Cs2Y2Hg2SeS5 [Amm2] by MACE-MPA-0 (machine-learned potential) => aggregate shear-wave velocity V_S 1.718 km/s, Debye temperature from elastic wave velocities 181.7 K
Ta3Hf3Sb2 [Pmm2] by SevenNet-l3i5 (machine-learned potential) => bulk modulus B 150 GPa
1T-SnSe2 [P-3m1], sheet, 2 layers by HSE06@PBE => CBM depth below vacuum 5.1 eV [observed: SnSe2 (P-3m1): electron affinity = 5.18 eV (n-type)]
ScVGe4 [F222], (110) facet, d_slab = 4.3 Å by SevenNet-0 (machine-learned potential) => surface energy σ 0.8 J/m^2
TlScS2 [P63/mmc], neutral sulfur vacancy, +1% biaxial strain in the (0001) plane, 32-atom supercell by PBE (remark: doubtful) => total spin magnetic moment of the cell 0.257 μB, maximum atom-resolved spin moment 0.028 μB
β-Ga2O3 [C2/m], (100) facet, d_slab = 11.9 Å by PBE => calculated bandgap energy 2.2 eV [observed: bulk Ga2O3 (β, C2/m): optical gap = 4.7 eV (single crystal, (100) face, UV transmission)]
YLuTa2O8 [P2] by PBE => lattice parameter along the a axis 5.100 Å, length of lattice vector b 5.579 Å, length of lattice vector c 5.283 Å
Mg2ZnO3 [Cc], neutral zinc vacancy, 36 atoms per supercell, pure elements as reference by MACE-MPA-0 (machine-learned potential) => ΔE_f 4.5 eV
Si3GeSn2 [P3m1], neutral silicon-on-germanium antisite, 24 atoms per supercell, pure elements as reference by PET-OMAD-S (machine-learned potential) => ΔE_f 0.1 eV
ScNi2Si2 [I4/mmm], (100) facet, d_slab = 3.8 Å by r2SCAN => density of states within about 0.2 eV of the Fermi energy 0.668 states/eV per atom
Li2FeNiO4 [I-4m2] by PET-OMat-S (machine-learned potential) => lowest optical-branch frequency at the BZ center (negative for an imaginary mode) 126.0 cm^-1
YNbSe4 [P2/m], nanosheet, thickness of 2 layers by PBE+D3(BJ) => average distance from each atom to its closest neighbor 2.628 Å, z_max − z_min of the atomic positions 9.180 Å, average spacing between neighboring layers 5.940 Å
TaHfSe4 [P2/m], nanosheet, 1 ML by PBE+D3(BJ) => E_form -0.9 eV atom⁻¹
La3Pb7 [Cmmm], (100) surface, 9.5 Å film by PBEsol => surface energy σ 0.8 J/m^2
alpha-NaFeO2 [R-3m], (11-20) surface, 4.6 Å film by PBE (remark: not the ground state) => work function Φ 3.3 eV
NaHg2 [P6/mmm], (10-11) surface, 10.7 Å film by PBEsol => work function Φ 3.4 eV
WMoS2Se2 [P1], neutral S vacancy (site 3 of 4), 24-atom cell, from the pure elements by MACE-MPA-0+D3(BJ) (machine-learned potential) => ΔE_f 3.3 eV
Sc4InN5 [C2/m], (100) facet, d_slab = 18.4 Å by MACE-MPA-0+D3(BJ) (machine-learned potential) => surface energy σ 3.4 J/m^2
WMo [Cmmm], (010) facet, d_slab = 6.7 Å by PBE => work function Φ 4.8 eV
B19 MoIr, (110) facet, d_slab = 7.1 Å by PBE => average distance from each atom to its closest neighbor 2.594 Å, z_max − z_min of the slab's atomic positions 5.572 Å, shortest interatomic distance 2.570 Å
NiAs-type TiS, (10-10) facet, d_slab = 8.3 Å by PBEsol => work function Φ 4.0 eV
SiGeO4 [C2221] by PBEsol => ρ 3.113 g/cm^3, average distance from each atom to its closest neighbor 1.649 Å, lattice parameter along the a axis 7.076 Å, length of lattice vector b 7.081 Å, length of lattice vector c 7.014 Å, average distance from Si to its 4 nearest neighbors 1.631 Å
SnSiGe [Cm], (010) facet, H-capped slab of thickness 8.4 Å by PBEsol (remark: doubtful: it includes the strain energy of another functional's geometry) => γ (relative to bulk and molecular H2) 0.285 J/m^2
4Hb-TaSe2, nanosheet, thickness of 4 layers by LDA (remark: doubtful) => work function Φ 5.8 eV
rock-salt LaTe [Fm-3m], (110) surface, 13.6 Å film by rVV10 (remark: doubtful: it includes the strain energy of another functional's geometry) => surface energy σ 0.9 J/m^2
InGa5N6 [Pm] by PBE => lattice parameter along the a axis 5.682 Å, length of lattice vector b 3.271 Å, length of lattice vector c 8.034 Å, ρ 6.088 g/cm^3, average distance from each atom to its closest neighbor 1.978 Å, angle β between the conventional lattice vectors a and c 90.06 deg
ZrSiC2 [R3m], substitutional indium impurity at the silicon site, substitution level 1/7 by PBEsol => substitution energy E_sub 1.9 eV
MoReS4, nanosheet by PBEsol => density of states within about 0.4 eV of the Fermi energy 0.408 states/eV per atom
MgZnO2 [P3m1], (11-20) facet, d_slab = 4.9 Å by HSE06@PBE => calculated bandgap energy 3.9 eV [observed: Mg0.5Zn0.5O (alloy): band gap = 4.5 eV (film, metastable solid solution)]
ZrSnHf2Si4O16 [Immm] by PBE => ρ 6.198 g/cm^3, average distance from each atom to its closest neighbor 1.864 Å, lattice parameter along the a axis 6.402 Å, length of lattice vector b 6.572 Å, length of lattice vector c 11.91 Å, average distance from Sn to its 6 nearest neighbors 2.074 Å
TiO2 [Pnma], (010) facet, d_slab = 3.8 Å by PBE => calculated minimum vertical band gap 3.603 eV [observed: bulk TiO2 (anatase, I41/amd): smallest direct gap = 3.98 eV (experiment quoted from earlier work)]
Sn2SeTe [R-3m], neutral Sn vacancy, 28-atom cell, from the pure elements by r2SCAN (remark: doubtful: it includes the strain energy of another functional's geometry) => ΔE_f -0.2 eV